{"compound": "Zr3TiTa2Ge4", "space_group": "#38", "method": "optB88-vdW", "electronic DOS in a window of about ±0.4 eV centered on the Fermi energy [states/eV per atom]": 0.533, "Ti2TaGe2–Zr2TaGe2 mixing energy (P4/mbm endmembers as reference) [meV/atom]": 13.79}
{"compound": "SnW2MoS8", "space_group": "#187", "method": "rVV10", "electronic DOS in a window of about ±0.4 eV centered on the Fermi energy [states/eV per atom]": 0.088}
{"compound": "Cr2Se3", "space_group": "#163", "method": "optB86b-vdW", "electronic DOS in a window of about ±0.4 eV centered on the Fermi energy [states/eV per atom]": 0.355, "maximum local spin moment [Bohr magnetons]": 3.042, "lab value": "Cr2Se3 (R-3): ordered moment 2.6 μB (for Cr, 6.5 K, quoted from the magnetic structure study of Adachi et al.)"}
{"compound": "Cs2RuCl5Br", "space_group": "I4mm", "system": "neutral Ru vacancy, 36-atom cell", "method": "DFT-PBEsol", "electronic DOS in a window of about ±0.4 eV centered on the Fermi energy [states/eV per atom]": 0.405, "spin polarization near the Fermi level [%]": -82.52, "total magnetization of the cell [Bohr magnetons]": 6, "maximum local spin moment [Bohr magnetons]": 1.209}
{"compound": "Ba2Mg17", "space_group": "R-3m", "system": "neutral Mg vacancy (12-fold site), 38-atom cell", "method": "PBEsol+D3(BJ)", "electronic DOS in a window of about ±0.4 eV centered on the Fermi energy [states/eV per atom]": 0.539}
{"compound": "C14 Laves phase BaMg2", "system": "V_{Mg} (q = 0) center (12-fold site), supercell of 36 atoms", "method": "DFT-HSE06", "electronic DOS in a window of about ±0.4 eV centered on the Fermi energy [states/eV per atom]": 0.687}
{"compound": "Si4C", "space_group": "Imm2", "system": "Ga substituting for Si (site 2 of 5), 1 in 40", "method": "DFT-PBEsol", "remark": "doubtful: it relaxed to a cell whose proportions differ from the given one's by over 8%", "electronic DOS in a window of about ±0.4 eV centered on the Fermi energy [states/eV per atom]": 0.122}
{"compound": "YbCuSb", "space_group": "P63/mmc", "system": "neutral Cu vacancy, 24-atom cell", "method": "DFT-PBEsol", "remark": "doubtful", "electronic DOS in a window of about ±0.4 eV centered on the Fermi energy [states/eV per atom]": 5.094}
{"compound": "Ag3Te2", "space_group": "P2", "method": "vdW-DF3-opt2", "electronic DOS in a window of about ±0.4 eV centered on the Fermi energy [states/eV per atom]": 0.480}
{"compound": "Ti2Pt2SSe7", "space_group": "P3m1", "method": "optB88-vdW", "electronic DOS in a window of about ±0.4 eV centered on the Fermi energy [states/eV per atom]": 0.352}
{"compound": "FeNbF6", "space_group": "#225", "method": "LDA+U", "electronic DOS in a window of about ±0.4 eV centered on the Fermi energy [states/eV per atom]": 0.585, "spin polarization near the Fermi level [%]": -92.98, "maximum local spin moment [Bohr magnetons]": 3.826}
{"compound": "TaPd2", "space_group": "#71", "system": "Sb_{Ta} center, 1-in-9 replacement", "method": "AM05", "electronic DOS in a window of about ±0.4 eV centered on the Fermi energy [states/eV per atom]": 0.602}
{"compound": "Co2FeSi", "space_group": "#225", "system": "Pt_{Si} center, 1-in-8 replacement", "method": "DFT-r2SCAN", "remark": "doubtful: two programs disagree under PBEsol", "electronic DOS in a window of about ±0.4 eV centered on the Fermi energy [states/eV per atom]": 0.324, "total magnetization of the cell [Bohr magnetons]": 44.38}
{"compound": "Ca2Pt4NiGe3", "space_group": "#115", "system": "C_{i} (q = 0) center, supercell of 30 atoms", "method": "optB88-vdW", "electronic DOS in a window of about ±0.4 eV centered on the Fermi energy [states/eV per atom]": 0.554}
{"compound": "Ca3Pd2As4", "space_group": "C2/m", "method": "rev-vdW-DF2", "remark": "doubtful", "electronic DOS in a window of about ±0.4 eV centered on the Fermi energy [states/eV per atom]": 0.342}
{"compound": "Bi4SeS", "space_group": "#164", "system": "I_{Se} center, 1-in-6 replacement", "method": "optB88-vdW", "electronic DOS in a window of about ±0.4 eV centered on the Fermi energy [states/eV per atom]": 0.455}